Simulation summary

compound & space group & system & theory & remark & result & expt. \\
\hline
ZrNiSi$_{2}$ & P4/nmm, no. 129 & - & PET-OMat-S (machine-learned potential) & without LO-TO splitting & top optical phonon 376 cm⁻¹ & - \\
LiN$_{3}$ & C2/m, no. 12 & - & GW (G₀W₀@r2SCAN) & - & theoretical band gap 7.19 eV & - \\
HfPt$_{6}$Ga & P4/mmm, no. 123 & - & PET-OMat-S (machine-learned potential) & - & bulk modulus 207 GPa & - \\
V$_{2}$MoTe$_{6}$ & C2/m, no. 12 & - & HSE12s & - & density of states within about 0.4 eV of the Fermi level 0.259 states/eV per atom & - \\
HfRu$_{2}$B$_{2}$ & I4/mmm, no. 139 & at 8 GPa & PET-MAD-S 1.6 (machine-learned potential) & without LO-TO splitting & top optical phonon 534 cm⁻¹ & - \\
LiNbSe3 & R3c & - & HISS+SOC & - & highest zone-centre vibration of the computed cell 323.1 cm⁻¹ & - \\
Sr$_{3}$In$_{4}$ & Immm, no. 71 & - & DFT-r2SCAN & - & density of states within about 0.2 eV of the Fermi level 0.453 states/eV per atom & - \\
TaHfW4Mo2 & P-4m2 & - & DFT-PBEsol & - & volume 16.2 Å³ per atom & - \\
ordered Mg$_{0.5}$Zn$_{0.5}$Ge$_{0.5}$Si$_{0.5}$P$_{2}$ & I-4, no. 82 & - & DFT-HSE06 & - & theoretical band gap 2.09 eV & - \\
MoRuAg & I4mm, no. 107 & - & HSE12s & - & theoretical band gap 0.00 eV & - \\
ordered Mg$_{0.25}$Zn$_{0.75}$Te & P-43m, no. 215 & - & DFT-PBEsol & - & lowest optical phonon at the zone centre (negative if imaginary) 51.26 cm⁻¹; mean electronic relative permittivity 8.089; long-wavelength refractive index (mean over directions) 2.844; birefringence (extraordinary less ordinary index) 0.000 & - \\
HfAuAgZn & F-43m, no. 216 & - & PET-OMat-S (machine-learned potential) & - & shear modulus (Hill average) 23.29 GPa; Young's modulus (Hill average) 65.75 GPa; elastic constant C11 132.9 GPa; elastic constant C12 119.9 GPa; elastic constant C44 50.65 GPa; Poisson's ratio (Hill average) 0.412 & - \\
Ca$_{3}$CuAg$_{2}$ & P4/mmm, no. 123 & - & DFT-HSE06 & without LO-TO splitting & top optical phonon 163 cm⁻¹ & - \\
Na$_{2}$HgCl$_{4}$ & Cmmm, no. 65 & - & DFT-r2SCAN & without LO-TO splitting & top optical phonon 209 cm⁻¹ & - \\
Pd$_{6}$CuAu$_{2}$Zn$_{3}$ & Cmmm, no. 65 & - & LDA (VWN) & - & density of states within about 0.4 eV of the Fermi level 0.295 states/eV per atom & - \\
Sc2InN3 & P-3m1 & +0.5% uniaxial strain along [0001] & DFT-r2SCAN & - & lattice constant a 3.237 Å; lattice constant c 7.878 Å; density 5.733 g/cm³; mean distance to the nearest neighbour 2.268 Å; shortest distance from In to its first shell of neighbours 2.321 Å; longest distance from In to its first shell of neighbours 2.321 Å & - \\
K$_{2}$TeI$_{6}$ & Fm-3m, no. 225 & - & PET-MAD-S 1.6 (machine-learned potential) & - & longitudinal speed of sound in a polycrystal 2.003 km/s; transverse speed of sound in a polycrystal 1.001 km/s; elastic Debye temperature 94.91 K & - \\
NbVW$_{2}$ & Fm-3m, no. 225 & - & PET-OMAD-S (machine-learned potential) & - & energy of formation -0.01 eV per atom & - \\
PbHfO$_{3}$ & R3m, no. 160 & at 5 GPa & DFT-PBEsol & without LO-TO splitting & top optical phonon 617 cm⁻¹ & - \\
CaBiO$_{3}$ & R3, no. 146 & at 15 GPa & DFT-r2SCAN & - & change in volume -11.93 % & - \\
Mg2Si & P63/mmc & - & DFT-HSE06 & doubtful: it includes the strain energy of another functional's geometry & energy of formation 0.19 eV per atom & Mg2Si (Fm-3m): formation enthalpy = -67 kJ/mol \\
D019 Fe$_{3}$Sn & P6$_{3}$/mmc, no. 194 & - & DFT-HSE06 & - & density of states within about 0.2 eV of the Fermi level 0.315 states/eV per atom; spin polarisation near the Fermi level -23.81 %; largest spin moment on one atom 3.076 μB & ordered moment = 2.2 μB (for Fe, saturation magnetisation) \\
Sc$_{2}$Ga & I4/mmm, no. 139 & - & DFT-HSE06 & - & elastic Debye temperature 398.3 K & - \\
CaCuGaAl$_{2}$ & I4mm, no. 107 & - & DFT-r2SCAN & - & resistivity from phonons at 300 K (in the basal plane) 9.042 μΩ cm; resistivity from phonons at 300 K (along c) 9.323 μΩ cm; electron-phonon coupling constant λ 0.289; electrons' mean free path at 300 K 14.77 nm & - \\